With r²SCAN, we obtain for rhombohedral AlHf₃N₅ [R3̄m, No. 166] a formation energy of -1.68 eV/atom.
With HSE, we obtain for CsNa7S20 [Pm] a volume of 25.4 Å³/atom.
Calculations on the (114) surface of IrB [I41md] with r²SCAN yield a surface energy of 1.88 J/m2.
With r2SCAN+rVV10, we obtain for triclinic Au₂SbSe₃ [P1̄, No. 2] a formation energy of -0.11 eV/atom.
Calculations on monoclinic BaTa₃GaN [P2₁, No. 4] with r²SCAN yield a volume of 22.0 Å³/atom.
Calculations on InVO4 [I41/a] with DD-RSH-CAM with spin-orbit coupling yield a calculated excess of the least direct gap over the band gap by DD-RSH-CAM of 0.13 eV.
Calculations on monoclinic Mo₄RuB₄ [C2/m, No. 12] with r²SCAN yield a volume of 10.7 Å³/atom.
Calculations on orthorhombic Mo₄Co₃Si₅ [Amm2, No. 38] with the RPA on the bulk modulus (on r2SCAN's orbitals) yield a bulk modulus by the RPA of 243 GPa.
Calculations on rhombohedral Tl₆Se₂S [R3̄, No. 148] with HSE06+D3 yield a net magnetic moment of 0.00 μB/atom.
With r²SCAN, we obtain for orthorhombic Y₃O₄ [Pnma, No. 62] a net magnetic moment of 0.00 μB/atom.
With r²SCAN, we obtain for orthorhombic SrNb [Pbcm, No. 57] a formation energy of 0.04 eV/atom.
Calculations on monoclinic potassium aurate (KAuO₂) [P2₁/c, No. 14] with r²SCAN yield a volume of 16.1 Å³/atom. Measurements on KAuO2 (Pmmm) find a volume of 15.75 Å³/atom (diffraction).
Calculations on ScAs3S6 [P1] with r2SCAN+rVV10 yield a density of 3.11 g/cm³, an energy above competing phases of 37 meV/atom and a states at Fermi level of 0.05 per eV per atom.
Calculations on the (211) surface plane of full-Heusler Rh₂MnGe with r²SCAN yield a work function of 4.22 eV.
Calculations on (NO2)Zr2(PO4)F6 [I41md] with r²SCAN yield a density of 2.10 g/cm³, an energy above competing phases of 97 meV/atom and a cohesive energy of 5.34 eV/atom.
Calculations on monoclinic Zn₃Be₂O₅ [C2, No. 5] with r²SCAN yield a volume of 9.5 Å³/atom.
With PBEsol+DMFT at 600 K with a fixed double counting, paramagnetic, we obtain for cubic Ti₃VMn₂C [Fd3̄m, No. 227] (double counting: fixed, bands: pbesol, kelvin: 600) a paramagnet's gap by DMFT of 0.0 eV, a mass enhancement by DMFT of 1.30, an electronic heat capacity coefficient γ by DMFT, per formula unit of 21.3 mJ/(mol K²), a paramagnet's largest lasting local moment along one axis by DMFT of 0.45 μB and a largest instantaneous local moment along one axis by DMFT of 2.07 μB.
With r²SCAN, we obtain for Cr4B [Cmcm] a volume of 11.0 Å³/atom.
Calculations on hexagonal silver aluminate (AgAlO₂) [P6₃/mmc, No. 194] with HSE yield a calculated least direct gap of 4.09 eV and a calculated band gap with spin-orbit coupling of 2.84 eV. Experiment gives AgAlO2 (Pna21) an optical gap of 2.8 eV (give or take 0.1, at an unstated temperature, by diffuse reflectance, on a powder).
Calculations on ZrFe2Co6Al3 [Immm] with r²SCAN yield a largest atomic moment of 2.98 μB, a magnetisation of 0.88 T, a size of the spin polarisation at Fermi level of 98 % and a lead of parallel spins over the best other order of 109 meV per magnetic atom.
With r²SCAN, we obtain for La2CoAs4 [Pm] a largest atomic moment of 1.37 μB, a magnetisation of 0.00 T, a size of the spin polarisation at Fermi level of 0.00 % and a lead of parallel spins over the best other order of -30 meV per magnetic atom.
Calculations on monoclinic Sn₃Se₇ [C2/m, No. 12] with r2SCAN+rVV10 yield a density of 5.52 g/cm³, an energy above competing phases of 25 meV/atom and a cohesive energy of 3.31 eV/atom.
Calculations on tetragonal Mg₄CoFe₁₀O₂₀ [I4₁/a, No. 88] with r2SCAN+U yield a formation energy of -1.97 eV/atom.
Calculations on the (041) surface plane of orthorhombic ZrPd₂Pt [Cmcm, No. 63] with r²SCAN yield a work function of 4.54 eV.